[DFT-PBE] InGa2Sb3 (Cm), neutral vacant Ga site, pure-element reservoirs, 30-atom supercell (remark: doubtful): ΔE_f = 2.0 eV
[PBEsol+D3(BJ)] (100) Ga5P2As3 surface (Imm2), film thickness 3.9 Å: ionization potential (IP) = 5.4 eV
[DFT-PBE] (010) Zn2SiO4 surface (Pbam), film thickness 4.7 Å (remark: doubtful: it includes the strain energy of another functional's geometry): surface energy σ = 1.0 J/m2
[DFT-PBEsol] (110) W3Mo2 surface (I4/mmm), film thickness 6.7 Å: work function = 4.9 eV
[PET-OMAD-S (machine-learned potential)] rock salt InN (Fm-3m): cell volume per atom = 13 Å³/atom; vs expt.: InN (P63mc): volume = 15.39 Å³/atom (diffraction)
[PBE+D3(BJ)] WMoS4 (Pm), 2D sheet, 1L: cleaving energy = 0.5 J/m2
[DFT-PBE] (111) antifluorite K2PtCl6 surface, film thickness 17.3 Å: average nearest-neighbor distance = 2.589 Å, extent of the slab's atomic coordinates along the surface normal = 14.28 Å, minimum interatomic distance = 2.343 Å
[SevenNet-0 (machine-learned potential)] NaNbO3 (R3c), (11-20) surface, 8.2 Å film: surface energy σ = 0.8 J/m2
[PET-OMat-S (machine-learned potential)] (110) CoNiSe4 surface (P2/m), film thickness 11.6 Å: surface energy σ = 0.3 J/m2
[DFT-r2SCAN] CrAlB3 (Cm): electronic DOS in a window of about ±0.4 eV centered on the Fermi energy = 0.220 states/eV per atom
[LDA+SOC] NbS2 (P6_3/mmc), 2D sheet, 2 monolayers: electronic DOS in a window of about ±0.2 eV centered on the Fermi energy = 0.824 states/eV per atom
[DFT-PBEsol] Cd3ZnO4 (Pmmm): E_f = -1.1 eV per atom
[DFT-PBE] Pb3Si2GeC6 (P31m): density = 7.745 g/cc, average nearest-neighbor distance = 2.000 Å, a-axis length = 5.956 Å, lattice parameter c = 5.740 Å, mean separation ⟨d⟩ between silicon and its 4 closest neighbors = 1.979 Å, mean separation ⟨d⟩ between germanium and its 4 closest neighbors = 2.112 Å
[vdW-DF-C09] CsBaI3 (Pnma) (remark: doubtful: a label or description may not fit the structure that was computed): m_h* (harmonic average over directions) = 1.043 m0
[vdW-DF-C09] NbWTe4 (Cm), 2D sheet, 1L (remark: doubtful: it includes the strain energy of another functional's geometry): E_f = -0.1 eV per atom
[DFT-PBE] Y3Au2, slab model of the (100) surface, thickness ~8 Å, Pt replacing the outermost Au atoms: work function = 3.4 eV
[r2SCAN+D3(BJ)+SOC] Hf2S3Se (Cm), sheet, 3 layers: ionization potential (IP) = 6.3 eV
[DFT (LDA)] (100) MgGeO3 surface (C2/m), film thickness 21.3 Å (remark: doubtful: it includes the strain energy of another functional's geometry): surface energy σ = 1.2 J/m2
[DFT-r2SCAN] (10-11) ReFe3 surface (P6_3/mmc), film thickness 8.8 Å (remark: doubtful): electronic DOS in a window of about ±0.2 eV centered on the Fermi energy = 1.087 states/eV per atom
[DFT-r2SCAN] (100) Ge5Si surface (Imm2), H-terminated 6.1 Å slab: E_vac − E_CBM = 3.3 eV
[DFT-PBEsol] GeO2 (P43212), (100) surface, 5.0 Å film: average nearest-neighbor distance = 1.777 Å, extent of the slab's atomic coordinates along the surface normal = 2.264 Å, minimum interatomic distance = 1.765 Å
[GLLB-SC] Bi3SbTe6 (Pm), 2D sheet, 2 monolayers: electron effective mass m* = 0.11 m0
[AM05] GaP (R-3m), neutral P interstitial, Ga-rich case, periodic cell with 28 atoms (remark: doubtful: it includes the strain energy of another functional's geometry): ΔE_f = 3.7 eV
[LAK] NaCl, (110) film, about 8 Å thick, with Li for the outermost Na: E_vac − E_CBM = 2.1 eV